First-principles data

non-SCC DFTB (tight binding) run on quartz (SiO2) (P3221), +2% isotropic strain within the (0001) plane finished: volume per atom = 12.8 Å³ per atom; vs lab value: unstrained SiO2 (P3221): volume 12.57 Å³/atom (diffraction)
vdW-DF-cx run on BiTe (R-3m) finished: average DOS within approximately ±0.2 eV of the Fermi level = 0.626 states/eV per atom
PBEsol run on Zr4C3 (R-3m) finished: volume per atom = 14.6 Å³ per atom
PBE+D3(BJ) run on LiHS (Pmc21), -3% uniaxial strain along [010] finished: volume per atom = 14.6 Å³ per atom; vs lab value: unstrained LiHS (Pmc21): volume 15.81 Å³/atom (diffraction)
SCAN run on GaAl2PAs2 (Imm2) finished: calculated direct gap E_g,dir = 1.921 eV
PET-OMat-S (machine-learned potential) run on Ta3NiSi4 (Pm) finished: arithmetic mean of the Voigt and Reuss shear moduli = 65.57 GPa, Young's modulus (Voigt–Reuss–Hill average) = 175.0 GPa
PBEsol run on TiHfCN (Pm), ε_[001] = +1.6%, uniaxial finished: average DOS within approximately ±0.4 eV of the Fermi level = 0.296 states/eV per atom, strain energy E_s = 3.907 meV atom⁻¹, σ (uniaxial, tension positive) = 7.368 GPa
r²SCAN run on LaYAl2O6 (I-42m), ε_[001] = -1.5%, uniaxial finished: volume per atom = 10.5 Å³ per atom